Computed values

Compound	Space group	System	Functional	Remark	Result	lab value
Cd₄SeTe₃	P3m1	+2% biaxial strain parallel to (0001)	PBE	-	relative change in the (0001) interplanar spacing -1.497 %	-
PbHgBr₄	-	ultrathin sheet	WC	-	ionization potential 6.83 eV	-
Si₃C	P4̄m2	+2.4% biaxial strain parallel to (001)	r²SCAN	-	relative change in the (001) interplanar spacing -1.512 %	-
Hg₂SeTe	R3m	-	r2SCAN+rVV10	without LO-TO splitting	top zone-centre optical mode 164 cm⁻¹	-
HfTaNb₂C₄	P6̄m2	under uniaxial strain of -1.5% in the [0001] direction	PBEsol	-	electronic density of states near the Fermi level (within about 0.2 eV) 0.315 states/eV per atom	-
GaSb₃SeTe₅	Imm2	under uniaxial strain of +2% in the [010] direction	PBEsol	-	lattice parameter a 4.241 Å; b lattice parameter 6.250 Å; unit cell dimension c 21.94 Å; ρ 6.578 g/cm^3; average distance from each atom to its closest neighbor 2.990 Å; shortest Ga nearest-neighbour distance 2.940 Å	-
Ti₃Mo₃Al₂C₄	P3̄m1	-	PET-MAD-S 1.6 (machine-learned potential)	-	average volume per atom 12.4 Å³ per atom	-
HfZrN₂	P4/mmm	under uniaxial strain of +2% in the [100] direction, other dimensions fixed	PBEsol	-	lowest zone-center optical phonon frequency (negative if imaginary) 172.7 cm⁻¹	-
Na₂MnNiF₇	Imma	-	PBE+U	-	largest on-site spin moment 3.820 Bohr magnetons	-
IrCo₂	I4/mcm	-	r²SCAN	-	electronic density of states near the Fermi level (within about 0.4 eV) 0.994 states/eV per atom; spin polarization around the Fermi energy -41.66 %; largest on-site spin moment 2.059 Bohr magnetons	-
pyrite-type zinc diselenide	-	-	LDA	-	calculated minimum vertical band gap 0.778 eV	-
niobium(IV) telluride	R3m	-	LDA	-	calculated bandgap energy 0.00 eV	NbTe2 (C2/m): band gap = 0 eV (a metal, no gap)
Y₂MnSbO₇	Imma	-	r²SCAN	-	magnetic moment per atom 0.36 μB/atom	-
Ba₂ZrPbO₆	I4/m	+1.6% biaxial strain parallel to (001)	PBEsol	-	energy difference ΔE with respect to the unstrained lattice 5.411 meV/atom; mean in-plane normal stress in the tension-positive convention 3.817 GPa	-
Cu₂GaAlO₄	P3̄m1	under biaxial strain of +3% in the (0001) plane, other dimensions fixed	WC	-	calculated bandgap energy 0.96 eV	unstrained CuAl0.5Ga0.5O2 (alloy, R-3m): band gap = 2.84 eV (optical absorption)
B1 potassium bromide	-	-	SevenNet-0+D3(BJ) (machine-learned potential)	-	v_L (polycrystal) 3.209 km s⁻¹; polycrystalline shear wave velocity 1.863 km s⁻¹; θ_D from the mean sound velocity 187.9 K	longitudinal speed of sound = 3.032 km/s (NaCl structure, polycrystal, derived from elastic constants and density, VRH average), transverse speed of sound = 1.685 km/s (NaCl structure, polycrystal, derived from elastic constants and density, VRH average), Debye temperature = 174 K (near absolute zero)